Q: What does HSE06 give for Al2As3In4Sb3 (P3m1) (remark: doubtful: it includes the strain energy of another functional's geometry)?
A: The formation energy is -0.3 eV/atom.

Task: estimate the HSE06 result for GaNi4Sc (F-43m).
Answer: density of states within about 0.2 eV of the Fermi energy 0.509 states/eV per atom

Q: What does r2SCAN give for AsB2P (Cm)?
A: The maximum phonon frequency at Γ (simulation cell) is 772.6 1/cm and the mixing enthalpy with respect to P63mc BAs and P63mc BP is 15.34 meV atom⁻¹.

Q: What does r2SCAN give for IKO6Pt (P312) ((11-20) in-plane biaxial strain of +1.5%)?
A: The frequency of the lowest Γ-point optical mode (negative values denote imaginary frequencies) is 96.83 1/cm, the mean high-frequency relative permittivity is 3.767 and the directionally averaged long-wavelength refractive index is 1.941.

Q: What does HSE06 give for GePV (P4/nmm) (with the lattice vectors of TaGeP)?
A: The density of states within about 0.2 eV of the Fermi energy is 0.184 states/eV per atom.

Task: estimate the MACE-MPA-0+D3(BJ) (machine-learned potential) result for InSiTe3 (P-31m) (-2.4% uniaxial strain along [1-100]).
Answer: energy difference ΔE with respect to the unstrained lattice 3.126 meV atom⁻¹ and tension-positive uniaxial stress -1.364 GPa

Q: What does PBEsol+D3(BJ) give for BSe (P-3m1)?
A: The calculated E_g is 1.6 eV.

When unstrained GdScO3 (Pnma) is measured, the highest zone-centre phonon is 669 cm⁻¹ (single crystal, polarized Raman scattering at room temperature).
Task: estimate the rigid-ion Morse (force field) result for perovskite gadolinium scandate (-2% uniaxial strain parallel to [001]) (remark: without LO-TO splitting).
Answer: ω_max(Γ) 741 1/cm

Q: What does PBEsol+D3(BJ) give for SrMg2SbBi (P3m1)?
A: The electron effective mass is 0.28 m₀.

Task: estimate the PBEsol result for Co4MnPd (P2/m).
Answer: magnetic moment 1.7 μ_B/atom

Q: What does PET-MAD-S 1.6+D3(BJ) (machine-learned potential) give for AgNaS (F-43m)?
A: The frequency of the lowest Γ-point optical mode (negative values denote imaginary frequencies) is 110.5 1/cm.

Q: What does r2SCAN give for GaIr2Ta (I4/mmm)?
A: The density of states within about 0.2 eV of the Fermi energy is 0.194 states/eV per atom and the ⟨v_F⟩ is 4.564 10⁵ m/s.

Q: What does HSE06 give for W3N (P6322)?
A: The formation energy is 0.0 eV/atom.

Task: estimate the HSE06 result for ordered Ba0.5Sr0.5LuSe3 (Cm).
Answer: calculated direct gap E_g,dir 2.975 eV

Q: What does optB88-vdW give for C11b AlCr2 (I4/mmm)?
A: The volume per atom is 12 A^3/atom.

Q: What does r2SCAN give for Ba2F2PSbZn2 (P4mm)?
A: The volume per atom is 22 A^3/atom.